Simulation summary

* monoclinic plumbic chloride in C2/c, monoclinic, at 4.5 GPa: G0W0+BSE binding energy of the lowest zero-momentum exciton 0.508 eV, spectral position of the lowest-energy bright exciton 2.941 eV, n at 589 nm including e–h interaction 2.242
* trigonal In$_{2}$Zr$_{3}$Hf in P$\bar{3}$m1, trigonal: optB88-vdW formation energy from the elements -0.23 eV atom⁻¹
* orthorhombic AgAuCa in Imma, orthorhombic: MACE-MPA-0 (machine-learned potential) lowest zone-centre optic mode frequency (negative when imaginary) 34.01 1/cm
* MgSeO4 in Pmn21: LDA electron effective mass 0.48 m0
* rhombohedral ZnMgLi$_{2}$H$_{6}$ in R3, rhombohedral, at 12 GPa: N12 lowest zone-centre optic mode frequency (negative when imaginary) 167.9 1/cm, relative permittivity ε$_{r}$ (electronic contribution, averaged over directions) 5.022, orientationally averaged refractive index in the long-wavelength limit 2.241, optical birefringence (extraordinary minus ordinary) 0.027
* orthorhombic Al$_{2}$GaP$_{3}$ in Imm2, orthorhombic: PBEsol formation energy from the elements -0.51 eV atom⁻¹
* monoclinic AuCsO$_{2}$ in C2/m, monoclinic: HSE06 ⟨d⟩ from the Cs site to its 6 NNs 3.056 Å
* anatase HfO2 in I41/amd, at 3 GPa: r2SCAN (remark: without LO-TO splitting) ω$_{max}$(Γ) 681 1/cm [experimental value: HfO2 (P21/c) at ambient pressure: highest zone-centre phonon 773 cm⁻¹ (Raman scattering)]
* rhombohedral Pb$_{5}$SnPt$_{6}$ in R32, rhombohedral, -1.5% biaxial strain in the (0001) plane: PET-MAD-S 1.6 (machine-learned potential) lowest zone-centre optic mode frequency (negative when imaginary) 56.27 1/cm
* tetragonal SnGaNaS$_{4}$ in I$\bar{4}$, tetragonal: vdW-DF-cx computed E$_{g}$^dir 2.373 eV
* SrGaAs in P3m1: PET-OMAD-S (machine-learned potential) elastic constant C$_{44}$ 34.74 GPa, Poisson's ratio (Voigt–Reuss–Hill average) 0.281, polycrystalline longitudinal sound velocity 3.756 km s⁻¹, polycrystalline transverse sound velocity 2.072 km s⁻¹, Θ$_{D}$ (elastic) 234.9 K
* SrNi2As2 in I4/mmm: SCAN (remark: doubtful: it includes the strain energy of another functional's geometry) formation energy from the elements -0.72 eV atom⁻¹
* Ba3V2O8 in R-3m, +1.5% uniaxial strain along [1-100], other dimensions held: PBE0 computed E$_{g}$^dir 6.300 eV [experimental value: unstrained Ba3V2O8 (rhombohedral, R-3m): optical gap 4.0 eV (fundamental absorption boundary, optical absorption)]
* monoclinic Cu$_{2}$Y$_{2}$Mg$_{2}$As$_{3}$P in Cm, monoclinic: HSE06 computed E$_{g}$^dir 0.867 eV
* trigonal InSiTe$_{3}$ in P$\bar{3}$1m, trigonal: LDA (remark: without LO-TO splitting) ω$_{max}$(Γ) 490 1/cm
* tetragonal RuTiHfN$_{3}$ in I4mm, tetragonal: r²SCAN+SOC atomic volume 10.5 A^3/atom
* Ba2Al2O5 in C2/m: SevenNet-l3i5 (machine-learned potential) atomic volume 14.6 A^3/atom
* tetragonal CrTi$_{2}$Mg in P4/mmm, tetragonal: HSE06 (remark: without LO-TO splitting) ω$_{max}$(Γ) 348 1/cm
* stannite copper zinc tin sulfide: HSE06 atomic volume 20.2 A^3/atom [experimental value: Cu2ZnSnS4 (I-4): volume 20.02 Å³/atom (293 K, diffraction)]
* cubic GaRhRuZr in F$\bar{4}$3m, cubic: PBEsol+DMFT largest screened d-shell local moment in the paramagnetic phase 0.027 μ_B, largest equal-time local magnetic moment of any d shell 1.441 μ_B, effective mass enhancement 1.107
* triclinic Ti$_{3}$CO$_{8}$ in P1, triclinic: HISS computed band-gap energy 5.85 eV
* triclinic PbPt$_{10}$Ge in P$\bar{1}$, triclinic: r2SCAN formation energy from the elements -0.08 eV atom⁻¹
* orthorhombic Pd$_{2}$Nb$_{5}$Hf in Immm, orthorhombic: HSE12 computed band-gap energy 0.00 eV
* monoclinic In$_{2}$BiSbTe$_{6}$ in Pm, monoclinic, -1.5% biaxial strain in the (001) plane: PBEsol+D3(BJ) computed band-gap energy 0.00 eV
* orthorhombic TlRbGeCl$_{5}$Br in Imm2, orthorhombic: LAK (remark: doubtful: it includes the strain energy of another functional's geometry) energy of mixing ΔE$_{mix}$ (reference states: Rb$_{2}$GeCl$_{5}$Br and Tl$_{2}$GeCl$_{5}$Br, both in space group I4mm) -0.742 meV per atom
* monoclinic MoW$_{3}$S$_{4}$O$_{4}$ in Pm, monoclinic, -3% uniaxial strain along [100]: rVV10 (remark: without LO-TO splitting) ω$_{max}$(Γ) 619 1/cm
* monoclinic B$_{2}$ClBr$_{5}$ in Pm, monoclinic, at 2 GPa: HSE06+D3 longest Cl–neighbour distance in the first coordination sphere 1.724 Å, relative volume change -21.45 %
* Au2N2C2SO in Pm, +3% biaxial strain in the (001) plane: rVV10 lowest zone-centre optic mode frequency (negative when imaginary) 48.32 1/cm
* Mn2CoIn in F-43m: r²SCAN+rVV10 (remark: not the ground state) atomic volume 14.4 A^3/atom
* tetragonal ZrHf$_{2}$SiO$_{8}$ in I$\bar{4}$, tetragonal: r2SCAN atomic volume 10.6 A^3/atom
* rhombohedral CdMgO$_{2}$ in R3m, rhombohedral, +1.2% biaxial strain in the (0001) plane: PBEsol energy relative to the unstrained structure 1.880 meV per atom, ⟨σ$_{∥}$⟩ (tension positive) 1.921 GPa
* monoclinic Au$_{4}$CaSr$_{3}$P$_{4}$ in C2/m, monoclinic: r²SCAN+SOC atomic volume 22.4 A^3/atom